trigonal GaInS$_{2}$ (P$\bar{3}$m1, #164), on the lattice of InGaSe2 | HSE06 | theoretical band gap E$_{g}$: 1.35 eV
orthorhombic NbO$_{6}$ScSr$_{2}$ (Amm2, #38), -3% biaxial strain in the (010) plane | PBEsol (remark: doubtful) | average electron effective mass: 0.65 mₑ
wurtzite CdTe (P6$_{3}$mc, #186), +0.5% uniaxial strain along [1-100] | PBEsol (remark: without LO-TO splitting) | highest phonon wavenumber at q = 0 (without LO–TO splitting): 145 cm-1; vs observed: unstrained CdTe (F-43m): highest zone-centre phonon 141 cm⁻¹ (Raman scattering)
GaTe, atomically thin sheet, +3% uniaxial strain in its plane, at right angles to a shortest lattice vector | PBE+D3(BJ) | electron affinity χ: 3.92 eV